DFT (PBEsol) predicts that La3NOS2 in #12 has a formation energy per atom of -2.4 eV/atom.
r2SCAN meta-GGA gives BaIn2 in #194 an a-axis length of 5.213 Å, a unit-cell edge length c of 8.447 Å, a ρ of 6.129 g/cm^3 and an average nearest-neighbor distance of 3.227 Å.
DFT (PBEsol) gives Cu4Sn in #87 ((001) in-plane biaxial strain of +1.6%) a volume per atom of 13 Å3/atom.
r2SCAN meta-GGA predicts that Mn3Co4Sn in #139 has a formation energy per atom of -0.1 eV/atom.
DFT (PBEsol) gives rutile-type zirconium dioxide in #136 a volume per atom of 13 Å3/atom. Experiment gives ZrO2 (P21/c) a volume of 11.73 Å³/atom (298 K, diffraction).
HSE06 hybrid DFT predicts that Fe3Pt2Pd in #123 has an electronic density of states near the Fermi level (within about 0.4 eV) of 0.417 states/eV per atom, a degree of spin polarisation around EF of -56.95 % and a largest atomic spin magnetic moment of 3.525 μB.
r2SCAN+D3(BJ)-ATM predicts that Al2Se5 in #87 ((001) in-plane biaxial strain of +0.5%) has a ΔE vs. the undeformed cell of 0.185 meV atom⁻¹ and a half-trace of the in-plane stress tensor (compression negative) of 0.239 GPa.
PET-OMat-S (machine-learned potential) gives CuTiGe in #139 a softest optical mode frequency at q = 0 (negative if unstable) of 115.4 cm^-1.
r2SCAN meta-GGA gives BiGaF6 in #148 (+1% (11-20) biaxial strain, out-of-plane dimension fixed) (remark: doubtful: it relaxed to a cell whose proportions differ from the given one's by over 8%; without LO-TO splitting) a highest optical phonon frequency at Γ of 582 cm^-1.
HSE06 hybrid DFT gives SrPt3Ga4 in #123 a softest optical mode frequency at q = 0 (negative if unstable) of 57.63 cm^-1.
PET-OMAD-S (machine-learned potential) gives Pt4SeS3 in #121 a formation energy per atom of -0.4 eV/atom.
PBE0 gives HfZr2S2Se4 in P3m1 (-1.5% biaxial strain in the (0001) plane) a calculated band-gap energy of 1.4 eV.